Crystal	Space group	System	Functional	Remark	Result	expt.
B1 MnO	-	-	DFT (LDA)	-	site-resolved spin magnetic moment of Mn 3.84 μ_B	ordered moment = 5 μB (for Mn, neutron diffraction)
cubic SiB₆	-	-	DFT (r2SCAN)	from a calculation that gave no moduli	elastic constant C11 417 GPa; elastic constant C12 22.8 GPa; elastic constant C13 22.8 GPa; elastic constant C33 417 GPa; elastic constant C44 -13.3 GPa; elastic constant C66 -13.3 GPa	-
W10O29	P2/m	-	rev-vdW-DF2	-	heat of formation -2.27 eV atom⁻¹	formation enthalpy = -16200 kJ/mol for W20O58 (monoclinic)
KH₃Se₂O₆	Pbcn, No. 60	-	DFT (LDA)	-	unit-cell parameter a 15.510 Å; b-axis length 5.948 Å; c 6.087 Å	-
EuZnGeS4	Fddd	-	B3LYP	-	calculated bandgap energy 1.50 eV	EuZnGeS4 (orthorhombic, Fdd2): band gap = 2.26 eV (single crystal)
CsYHgSe₃	Cmcm, No. 63	structure from r2SCAN with the rVV10 vdW correction	mTASK	-	calculated E_g (direct) 2.66 eV	band gap = 2.54 eV (single crystal, (001) face, single-crystal optical absorption)
rock-salt CaSe	Fm3̄m, No. 225	-	DFT (r2SCAN)	-	orientation-averaged Young's modulus 88.2 GPa; elastic constant C12 20.1 GPa; elastic constant C13 20.1 GPa; elastic constant C44 29.9 GPa; elastic constant C66 29.9 GPa	-
alpha-Sr3(PO4)2	R-3m	-	r2SCAN, at 300 K with vibrations	-	volume per atom 13.0 Å³/atom	volume = 12.76 Å³/atom (diffraction)
rock-salt RbF	Fm-3m	-	DFT-PBEsol	-	polycrystalline shear modulus G 14.5 GPa; orientation-averaged Young's modulus 37.2 GPa; isotropic Poisson's ratio 0.286; elastic constant C11 59.9 GPa; elastic constant C12 13.6 GPa; elastic constant C13 13.6 GPa	shear modulus = 12.7 GPa (single crystal, Voigt-Reuss-Hill average of single-crystal constants), Young's modulus = 33.35 GPa (NaCl structure, polycrystal, 298 K, Voigt-Reuss-Hill average of single-crystal constants, from single-crystal elastic constants), Poisson's ratio = 0.303 (rock salt, single crystal, 300 K, Hill average from single-crystal constants, ultrasonic pulse), C11 = 55.3 GPa (295 K), C12 = 13.95 GPa (300 K)
Al₂W₃O₁₂	Pbcn, No. 60	-	B3LYP	the highest of several in any direction	longitudinal optical phonon frequency at the Γ point 1051 1/cm	-
face-centered cubic Au	-	-	vdW-DF2	-	longitudinal elastic wave velocity 2.43 km/s; transverse sound velocity v_t 0.573 km/s; characteristic Debye temperature Θ 71.0 K	longitudinal speed of sound = 3240 m/s (293 K, hard drawn), transverse speed of sound = 1.2 km/s (approximate), Debye temperature = 170 K (3-layer polytype, calorimetric, Debye curve fitted where Cm = half of 3R)
rock-salt LaTe	-	-	vdW-DF-cx	-	elastic constant C33 164 GPa; elastic constant C44 7.5 GPa; elastic constant C66 7.5 GPa	-
Li2GeO3	Cmc21	-	optB88-vdW	-	polycrystalline shear modulus G 42.6 GPa; orientation-averaged Young's modulus 107 GPa; isotropic Poisson's ratio 0.258; elastic constant C11 131 GPa; elastic constant C12 46.9 GPa; elastic constant C13 47.2 GPa	-
CrP₄	C2/c, No. 15	-	vdW-DF3-opt2	-	heat of formation -0.33 eV atom⁻¹	-
AuCu3-type YPt₃	-	-	HSEsol	-	heat of formation -1.12 eV atom⁻¹	formation enthalpy = -347.6 kJ/mol (direct synthesis calorimetry)
B₆P	R3̄m, No. 166	-	vdW-DF-cx	-	calculated E_g (direct) 2.45 eV	-
MnSiO₃ clinopyroxene	-	-	PBE0	-	calculated E_g (direct) 4.96 eV	-
baddeleyite (ZrO₂)	-	-	r2SCAN, at 300 K with vibrations	-	volume per atom 11.9 Å³/atom	volume = 11.88 Å³/atom (diffraction)
CeTe₃	Cmcm, No. 63	-	RPBE	it relaxed far from the starting structure	unit-cell parameter a 4.444 Å; b-axis length 30.458 Å; c 4.489 Å	b = 26.02 Å (single crystal, X-ray diffraction, on the paper's own axes)
schafarzikite (FeSb₂O₄)	-	-	r2SCANh	-	calculated E_g (direct) 1.29 eV	-
Ba₃Tb₂P₄S₁₆	Pbcn, No. 60	-	LAK	4f levels left out	calculated bandgap energy 2.95 eV	-
CsSCN	Pnma	-	HSE06+D3	-	elastic constant C33 31.0 GPa; elastic constant C44 1.8 GPa; elastic constant C66 3.1 GPa	-
rock-salt HfC	Fm-3m	-	rev-vdW-DF2	-	heat of formation -1.02 eV atom⁻¹	formation enthalpy = -230.1 kJ/mol, or -1.192 eV/atom (298 K)
Pb₃(B₃O₇)(NO₃)	Pnma, No. 62	-	HSE06+D3	-	calculated bandgap energy 4.57 eV	-